Li2BaGeSe4 (I-42m): theory against experiment

### Band gap
| source | value | notes |
|---|---|---|
| HSEsol | 2.19 eV | calculated |
| r2SCAN+D3(BJ)-ATM | 1.74 eV | calculated |
| DFT (PBEsol) | 1.20 eV | calculated |
| DFT (PBE) | 1.25 eV | calculated |
| r2SCAN meta-GGA | 1.77 eV | calculated |
| DD-RSH-CAM with spin-orbit coupling | 2.89 eV | calculated |
| GW (G0W0 from r2SCAN) | 3.03 eV | calculated |
| r2SCAN+rVV10 | 1.70 eV | calculated |
| HSE06 hybrid DFT | 2.27 eV | calculated |
| lab | 2.4 eV | powder |

### Density
| source | value | notes |
|---|---|---|
| HSEsol | 4.49 g/cm³ | calculated |
| DFT (PBEsol) | 4.498 g/cm³ | calculated |
| r2SCAN+rVV10 | 4.41 g/cm³ | calculated |
| DFT (PBE) | 4.26 g/cm³ | calculated |
| r2SCAN meta-GGA | 4.33 g/cm³ | calculated |
| HSE06 hybrid DFT | 4.34 g/cm³ | calculated |
| lab | 4.431 g/cm³ | tetragonal, calculated from X-ray cell |

### Lattice constant c
| source | value | notes |
|---|---|---|
| DFT (PBEsol) | 8.234 Å | calculated |
| lab | 8.303 Å | tetragonal |

### Lattice constant a
| source | value | notes |
|---|---|---|
| DFT (PBEsol) | 6.957 Å | calculated |
| lab | 6.979 Å | tetragonal |